compound  space group  system  expt.  functional  remark  formation energy [eV/atom]
Pb7S5SeTe  Imm2  -  -  SCAN  doubtful: it includes the strain energy of another functional's geometry  -0.6
Sr2GeO4  P21/c, No. 14  -  -  HSE06  -  -2.6
Sn2Ge8S2TeSe7  Pm  -  -  r2SCAN  doubtful: it includes the strain energy of another functional's geometry  -0.2
TaSn3SSe7  Pm  sheet, 1 layer  -  optB88-vdW  -  -0.4
CuPd6AuSn4  P-3m1, No. 164  -  -  rev-vdW-DF2  doubtful: it includes the strain energy of another functional's geometry  -0.2
UBi2  P4/nmm, No. 129  -  formation enthalpy -102 kJ/mol (298 K)  rVV10  not the ground state; doubtful: it includes the strain energy of another functional's geometry  0.0
ordered ZnAs1.75P0.25  P1, No. 1  -  -  HSE06  doubtful: it includes the strain energy of another functional's geometry  -0.2
SnGeS3  P21/c, No. 14  -  -  r²SCAN-L  doubtful: it includes the strain energy of another functional's geometry  -0.5
Zn2In4SeS7  Pm, No. 6  -  -  MACE-MPA-0+D3(BJ) (machine-learned potential)  -  -0.6
Nb8RuIr3Co12  R-3m, No. 166  -  -  SevenNet-l3i5 (machine-learned potential)  -  -0.2
ScAuIn  P63/mmc, No. 194  -  -  PET-OMat-S (machine-learned potential)  -  -0.6
BaBi2O6  P-31m  -  -  mBEEF  doubtful: it includes the strain energy of another functional's geometry  -1.6
Co3Zn  R-3m  -  -  r2SCAN  -  0.0
MnP-type IrSi  -  -  formation enthalpy -128.8 kJ/mol (powder, high-temperature direct synthesis calorimetry)  PBEsol  -  -0.7
Sc5SiSe2S2  C2/m, No. 12  -  -  PBEsol  -  -1.7
La3NbO7  C2221  -  -  r2SCAN  -  -3.6
ordered InP0.75Sb0.25  R3m, No. 160  -  -  r2SCAN  -  -0.3
ZnMoO4  C2/c, No. 15  -  ZnMoO4 (P-1): formation enthalpy -1139.7 kJ/mol  PBEsol  -  -1.8
DyTi2Ga4  I4/mmm  -  -  r2SCAN  doubtful: it includes the strain energy of another functional's geometry  -0.6
GaB2N3  Amm2, No. 38  -  -  PET-MAD-S 1.6 (machine-learned potential)  doubtful: it includes the strain energy of another functional's geometry  -0.9
Mg4Bi3  I-43d, No. 220  -  -  PET-OMat-S (machine-learned potential)  -  -0.1
WMoSSe3  P2/m, No. 10  free-standing 2D crystal, 1-layer  -  rVV10  -  -0.5
Hf5Fe4Al  P4/mmm, No. 123  -  -  PBEsol  -  -0.3
Y5RuCu4  P4/mmm, No. 123  -  -  PET-OMAD-S (machine-learned potential)  -  -0.3